First-principles data

With GGA-PBEsol, we obtain for Sr2PdAg (P4/mmm) an enthalpy of formation of -0.36 eV atom⁻¹. With HSE, we obtain for GeSi5 (P2/c) (+1% biaxial strain in the (001) plane) a length of lattice vector a of 5.530 angstrom, a unit cell dimension b of 5.530 angstrom, a c of 8.609 angstrom, a density of 2.838 g/cm³, an average nearest-neighbour interatomic distance of 2.373 angstrom and a shortest Ge–neighbor distance in the first coordination shell of 2.405 angstrom. With r2SCANh, we obtain for Ba4Zr3O10 (I4/mmm) (at 12 GPa) a calculated direct gap Eg,dir of 4.757 eV. Calculations on Ba3Au2Zn2P4 (P-3m1) (at 8 GPa) with HSE yield a calculated VBM–CBM gap of 0.00 eV. With GGA-PBEsol, we obtain for Li2MgSn (F-43m) a mean density of states in a window of roughly ±0.2 eV centred on EF of 0.082 states/eV per atom. Calculations on Ba2LaNbO6 (C2/m) with SevenNet-0+D3(BJ) (machine-learned potential) yield a cell volume per atom of 16.4 Å3/atom. In the lab, it shows a volume of 16.10 Å³/atom (diffraction). With r²SCAN, we obtain for Sc2Mn3Fe (P63/mmc) a mean density of states in a window of roughly ±0.4 eV centred on EF of 0.984 states/eV per atom, a spin polarization near the Fermi level of -14.00 % and a largest single-site spin moment (m_max) of 2.331 μ_B. With r²SCAN, we obtain for spinel GeFe2O4 (-1% biaxial strain in the (111) plane) a spin polarization near the Fermi level of -98.82 %. With r²SCAN, we obtain for yttrium monoxide (YO) (Fm-3m) an incompressibility of 156 GPa. With PET-MAD-S 1.6 (machine-learned potential), we obtain for Cs2PbF2Br4 (I4/mmm) (remark: without LO-TO splitting) a highest optical phonon frequency at Γ of 433 1/cm. With PET-MAD-S 1.6 (machine-learned potential), we obtain for Hg4Cd2SeTe5 (Cm) an enthalpy of formation of -0.35 eV atom⁻¹. With GGA-PBEsol, we obtain for Ni2Cu (P2/m) a cell volume per atom of 10.7 Å3/atom. Calculations on BaAu2SiSe4 (I222) with MS0 yield an enthalpy of formation of -0.79 eV atom⁻¹. Calculations on ordered Cd0.25Hg0.75S (R3m) (+2.4% uniaxial strain along [11-20]) with GAM yield an elastic strain energy of 1.946 meV/atom and a uniaxial stress (+ tensile, − compressive) of 1.029 GPa. Calculations on molybdenum triboride (MoB3) (R-3m) with r²SCAN yield an enthalpy of formation of -0.30 eV atom⁻¹. Calculations on Cs2NaLaBr2Cl4 (I4/mmm) with GGA-PBEsol yield a length of lattice vector a of 7.700 angstrom, a c of 11.52 angstrom, a density of 3.545 g/cm³ and an average nearest-neighbour interatomic distance of 2.972 angstrom. Calculations on In2AlAs2Sb (P-3m1) (-1.5% biaxial strain in the (0001) plane) with GGA-PBEsol yield a mean density of states in a window of roughly ±0.2 eV centred on EF of 0.454 states/eV per atom, an elastic strain energy of 2.905 meV/atom and a mean biaxial stress (tension positive) of -1.296 GPa. With GGA-PBEsol, we obtain for PbTi3O7 (P21/m) (+3% uniaxial strain along [010], other dimensions held) a calculated VBM–CBM gap of 2.10 eV. With PET-OMat-S (machine-learned potential), we obtain for indium arsenide (InAs) (Pa-3) a cell volume per atom of 27.0 Å3/atom. In experiments on InAs (F-43m), the volume is 27.79 Å³/atom (diffraction). Calculations on TiNiSi-type MnCoSi (+2% biaxial strain in the (001) plane) with PET-OMat-S (machine-learned potential) yield a cell volume per atom of 12.2 Å3/atom. In experiments on unstrained MnCoSi (Pnma), the volume is 12.34 Å³/atom (diffraction). Calculations on ZrSeTe (C2/m) with PET-MAD-S 1.6 (machine-learned potential) (remark: doubtful: it includes the strain energy of another functional's geometry) yield an enthalpy of formation of -1.32 eV atom⁻¹. With HSE, we obtain for Sc3SiS2 (Immm) (+1% biaxial strain in the (001) plane) a mean density of states in a window of roughly ±0.2 eV centred on EF of 0.235 states/eV per atom, an elastic strain energy of 2.244 meV/atom and a mean biaxial stress (tension positive) of 1.962 GPa. With PET-OMat-S (machine-learned potential), we obtain for Ag4SnTe4 (I-42m) an incompressibility of 32 GPa. With HSE, we obtain for Mg2MnWO6 (P21/c) (spins ferromagnetic) a largest single-site spin moment (m_max) of 4.525 μ_B. Calculations on NiFeCo6 (Cmmm) with PET-OMat-S (machine-learned potential) yield an incompressibility of 175 GPa. Calculations on MgZrNi (P-62m) with r²SCAN (remark: without LO-TO splitting) yield a highest optical phonon frequency at Γ of 340 1/cm. Calculations on MoIr2Co (Ama2) (+3% uniaxial strain along [100]) with GGA-PBEsol yield a total magnetic moment per atom of 0.13 μ_B/atom. Calculations on LiSc2RuO6 (C2/m) with GGA-PBEsol yield a cell volume per atom of 11.0 Å3/atom. With r²SCAN, we obtain for B-tantalum pentoxide (-4.5% uniaxial strain along [100]) an elastic strain energy of 22.06 meV/atom and a uniaxial stress (+ tensile, − compressive) of -12.74 GPa. With BEEF-vdW, we obtain for L12 CrPt3 (Pm-3m) (+3% biaxial strain in the (110) plane, other dimensions held) a total magnetic moment per atom of 0.71 μ_B/atom. In the lab, unstrained CrPt3 (Cu3Au type, Pm-3m) shows a saturation moment per atom of 0.545 μB (0 K, ordered state). Calculations on Ca4SbAsBr2 (I-4m2) with LAK (remark: doubtful: it includes the strain energy of another functional's geometry) yield an enthalpy of formation of -1.65 eV atom⁻¹. With GGA-PBEsol, we obtain for Ba2FeF6 (I4/mmm) (spins alternating (101) planes) a mean density of states in a window of roughly ±0.4 eV centred on EF of 0.365 states/eV per atom, a largest single-site spin moment (m_max) of 3.488 μ_B and a relative energy vs. the run started from ferromagnetic order of -36.14 meV per Fe atom. When Ba2FeF6 (I4/mmm) is measured, the ordered moment is 3.46 μB (for Fe, 4.2 K).